Simulation summary

Q: What does HSE12s give for ordered PdNi2Zn0.5Cd2.5 (space group I4/mmm, tetragonal) (at 4.5 GPa)?
A: The theoretical band gap is 0.0 eV.

Q: What does r²SCAN give for ordered In0.5Ga0.5As0.25P0.5Sb0.25 (space group P2, monoclinic) (at 1 GPa)?
A: The theoretical band gap is 0.3 eV.

Q: What does DSH give for GaAlIn2N4 (space group Pc)?
A: The theoretical band gap is 2.6 eV.

Task: estimate the PBE0 result for MoCl6 (space group P-31m).
Answer: theoretical band gap 2.7 eV

Q: What does WC give for MgTaIr2 (space group Fm-3m, cubic)?
A: The theoretical band gap is 0.0 eV.

Q: What does HSE06+D3(BJ) give for AlTe (space group C2/m)?
A: The theoretical band gap is 2.1 eV.

Task: estimate the r²SCAN result for ordered Cd0.5Mg0.5S0.5Te0.5 (space group Pmm2, orthorhombic).
Answer: theoretical band gap 1.6 eV

Q: What does HSE06 give for ordered Mg0.6Zn0.4S0.6Se0.4 (space group R3m, rhombohedral)?
A: The theoretical band gap is 3.1 eV.

Task: estimate the HSE12 result for V4GaSiN2 (space group P-6m2).
Answer: theoretical band gap 0.0 eV

Task: estimate the DD-RSH-CAM result for ZnWO4 (space group P2/c, monoclinic) (+2% uniaxial strain along [010]).
Answer: theoretical band gap 5.7 eV

Task: estimate the B3LYP+SOC result for RbLiGeF6 (space group P312).
Answer: theoretical band gap 8.8 eV

Q: What does HSE06 give for RhIr2Al3 (space group P4/mmm) (on the lattice of RhNi2Al3)?
A: The theoretical band gap is 0.0 eV.

Task: estimate the PBEsol0 result for Pb3Se2Te (space group C2/c, monoclinic).
Answer: theoretical band gap 1.5 eV

Q: What does optB88-vdW give for TiPd2In (space group Fm-3m, cubic)?
A: The theoretical band gap is 0.0 eV.

Q: What does r²SCAN give for CdHg2Zn3S6 (space group P3m1)?
A: The theoretical band gap is 0.7 eV.

Q: What does r²SCAN give for CaMg2AsBi (space group P3m1, trigonal)?
A: The theoretical band gap is 1.1 eV.

Q: What does r2SCAN+D3(BJ)-ATM give for ZrS2Br2 (space group C2/m, monoclinic)?
A: The theoretical band gap is 1.7 eV.

Q: What does HSE06 give for CdZn3O4 (space group P-4m2) (on the lattice of MgZn3O4)?
A: The theoretical band gap is 1.8 eV.
When CdZn3O4 (alloy, P63mc) is measured, the band gap is 2.46 eV (film, near-band-edge luminescence).

Task: estimate the rSCAN result for Rb4HCl2Br (space group P2/m, monoclinic) (+0.5% uniaxial strain along [100]).
Answer: theoretical band gap 3.8 eV

Q: What does HSEsol give for In2GaN2As (space group P3m1, trigonal)?
A: The theoretical band gap is 0.0 eV.

Q: What does HSE06 give for tetragonal TlInTe2 (at 4.5 GPa)?
A: The theoretical band gap is 0.4 eV.
In the lab, TlInTe2 (I4/mcm) at ambient pressure shows a band gap of 0.86 eV (indirect).

Task: estimate the GW (G₀W₀@r2SCAN) result for m-HfO2.
Answer: theoretical band gap 5.8 eV
In experiments on HfO2 (P21/c), the band gap is 6.0 eV (monoclinic, approximate).

Task: estimate the HSE06 result for PdCuSn4 (space group P4/mmm, tetragonal).
Answer: theoretical band gap 0.0 eV

Task: estimate the DD-r2SCANH result for KBaAs (space group F-43m, cubic).
Answer: theoretical band gap 2.1 eV